Simulation summary

orthorhombic Fe$_4$O$_3$F$_5$ [Amm2] (-2.25% uniaxial strain parallel to [010]) was studied in SevenNet-l3i5 (machine-learned potential), where its energy relative to the unstrained cell equals 2.495 meV/atom and its uniaxial stress, positive in tension equals -3.004 GPa.
monoclinic RuCoPd$_2$Si$_8$ [P2/m] was studied in PET-OMat-S (machine-learned potential) (remark: doubtful: it relaxed to a cell whose proportions differ from the given one's by over 8%), where its bulk modulus equals 140 GPa.
monoclinic ordered Ta$_{0.5}$Nb$_{0.5}$As$_{0.25}$P$_{0.75}$ [Cm] ((010) biaxial strain, ε = -2.4%) was studied in optB88-vdW, where its volume equals 16.1 Å³/atom.
Within DFT (LDA), Ca2RhO4 [Cmce] is found to have a calculated band gap of 0.00 eV.
Ti2NbMoS8 [C2/m] was studied in MACE-MPA-0 (machine-learned potential), where its bulk modulus equals 53 GPa.
Pb2SnTiO6 [Pmm2] was studied in DFT (PBE), where its energy of formation equals -1.88 eV/atom.
cubic CoPtAl [F-43m] was studied in EAM (force field), where its lowest optical phonon at the zone centre (negative if imaginary) equals 195.5 cm⁻¹.
TiW2NbO8 [P2/m] was studied in DFT (PBEsol), where its shortest distance from Ti to its first shell of neighbours equals 1.955 Å and its longest distance from Ti to its first shell of neighbours equals 2.003 Å.
Within DFT (PBE), rhombohedral BiMn$_2$AsO$_6$ [R3] is found to have an energy of formation of -1.39 eV/atom.
YIn4N5 [C2/m] was studied in MACE-MPA-0 (machine-learned potential), where its bulk modulus equals 153 GPa.
trigonal HgSbSe$_2$ [P3m1] was studied in SevenNet-0 (machine-learned potential), where its energy of formation equals -0.10 eV/atom.
Within DFT (LDA), a 2D form of ordered GaSe$_{0.5}$S$_{0.5}$ is found to have an energy of formation of -0.60 eV/atom.
CrFeSTe [P3m1] was studied in SevenNet-l3i5 (machine-learned potential) (remark: doubtful: it relaxed to a cell whose proportions differ from the given one's by over 8%), where its elastic constant C44 equals 36.17 GPa, its Poisson's ratio (Hill average) equals 0.247, its longitudinal speed of sound in a polycrystal equals 3.660 km/s, its transverse speed of sound in a polycrystal equals 2.121 km/s and its elastic Debye temperature equals 279.1 K.
In4AsSb3 [P-43m] was studied in DFT (PBEsol), where its shear modulus (Hill average) equals 21.12 GPa, its Young's modulus (Hill average) equals 54.86 GPa, its elastic constant C11 equals 64.32 GPa, its elastic constant C12 equals 35.96 GPa and its elastic constant C44 equals 27.59 GPa.
rhombohedral ordered KCl$_{0.5}$Br$_{0.5}$ [R-3m] ((0001) biaxial strain, ε = +1%) was studied in AM05, where its mean electron mass equals 0.42 m_e.
Within DFT (PBE), hexagonal CaSi [P6$_3$/mmc] is found to have an energy of formation of -0.05 eV/atom. As measured, CaSi (Cmcm) has a formation enthalpy of -99.2 kJ/mol (give or take 0.023, at 298 K, from vapour pressures by Knudsen effusion).